First-principles data

[Tersoff (force field)] ordered Si0.5Ge0.5 (Cm), shear strain of +4.5% between the [010] and [001] directions: energy relative to the unstrained structure = 6.709 meV per atom, τ = 2.230 GPa
[WC] ordered Cs0.5K0.5Br0.5I0.5 (P4mm): calculated lowest direct bandgap = 4.056 eV
[DFT (PBEsol)] Au2CuSn3 (P63/mcm), +3% biaxial strain in the (0001) plane: density of states within about 0.4 eV of the Fermi energy = 0.376 states/eV per atom, energy relative to the unstrained structure = 18.68 meV per atom, average in-plane stress (σxx + σyy)/2 (tensile > 0) = 4.593 GPa
[HSE06@PBE] ordered InAl0.5Ga0.5S3 (R3): calculated lowest direct bandgap = 2.104 eV
[DFT (PBEsol)] LiPSe2 (Cm): atomic volume = 19 Å3/atom
[DFT (PBE)] ordered LaScGe0.5Si0.5 (I4mm) (remark: doubtful: it includes the strain energy of another functional's geometry): E_f = -0.7 eV/atom
[DFT (PBE)] TiNi (nickel titanium) (P-6m2), at p = 7.5 GPa: density of states within about 0.2 eV of the Fermi energy = 1.353 states/eV per atom, mean magnitude of the group velocity on the Fermi surface = 2.239 10⁵ m/s
[GW (G0W0 from PBE)] zincite (zinc(II) oxide), shear strain of +3% between the [11-20] and [0001] directions: calculated lowest direct bandgap = 2.070 eV; vs measured: unstrained ZnO (P63mc): band gap 3.2 eV (bulk)
[DFT (PBEsol)] HgZnS2 (P63mc), +2.4% uniaxial strain along [11-20] (remark: without LO-TO splitting): maximum zone-center phonon frequency (no LO-TO splitting) = 326 cm-1
[LAK] W2RhCoAl4 (R-3m), at 12 GPa: magnetization M = 0.6 μ_B/atom
[DFT-LDA] MnP-type nickel germanide: density of states within about 0.2 eV of the Fermi energy = 0.327 states/eV per atom
[optB88-vdW] HfNI, sheet, -1% biaxial strain in its plane: conduction band minimum below the vacuum level = 4.2 eV
[DFT (PBEsol)] HfPtSi (F-43m) (remark: without LO-TO splitting): maximum zone-center phonon frequency (no LO-TO splitting) = 262 cm-1
[DFT (PBEsol)] ordered Mg0.1Cd0.1Zn0.8Se (P3m1), +3% isotropic strain within the (10-10) plane: average electron effective mass = 0.09 m_e
[DFT (PBEsol)] NiCu2Zn (P4/mmm), +2% biaxial strain in the (001) plane: atomic volume = 12 Å3/atom; vs measured: unstrained NiCu2Zn (P4/mmm): volume 12.01 Å³/atom (diffraction)
[DFT (PBEsol)] Sr2RuNbO6 (C2/m), -0.8% isotropic strain within the (001) plane: calculated energy band gap = 0.0 eV